First-principles data

We ran DFT-PBEsol on CuCoSi2 (space group Pmc21) ((001) plane strained biaxially by -1%) and found that its V/N is 12.0 A^3/atom.
When WTiO5 (space group Pmn21) is calculated with PET-OMAD-S (machine-learned potential), the V/N is 13.1 A^3/atom.
When RbPbBr3 (space group Pm-3m) (at 2 GPa) is calculated with DFT-PBEsol, the V/N is 37.1 A^3/atom.
When CaCd2P2 (space group P-3m1) (-1% biaxial strain in the (0001) plane) is calculated with PET-OMat-S (machine-learned potential), the V/N is 22.5 A^3/atom. When unstrained CaCd2P2 (P-3m1) is measured, the volume is 22.28 Å³/atom (diffraction).